In experiments on bulk PbS0.5Se0.5 (alloy, Fm-3m), the band gap is 0.33 eV (300 K). Within TASK, the (110) surface of Pb2SSe (space group I41/amd) (6.4 Å film) is found to have a theoretical minimum vertical band gap of 0.680 eV.
Within PBEsol, Ca$_{\mathrm{Sc}}$ in monoclinic RuSc$_{2}$LiO$_{6}$ (space group P2$_{1}$/c) (site fraction 1/8) (remark: not the ground state) is found to have a theoretical energy gap between occupied and unoccupied states of 0.000 eV.
Within PBEsol, neutral Sc$_{\mathrm{Ni}}$ in tetragonal AuNi$_{2}$Sc (space group P4/mmm) (simulation box of 32 atoms) (remark: doubtful) is found to have a D(E) averaged from about 0.4 eV below to about 0.4 eV above E$_{F}$ of 0.351 states/eV per atom.
A (0 1 0) slab of monoclinic NdO$_{2}$ (space group C2/m) (4.0-Å-thick slab) was studied in PBEsol, where its ionisation energy equals 3.05 eV.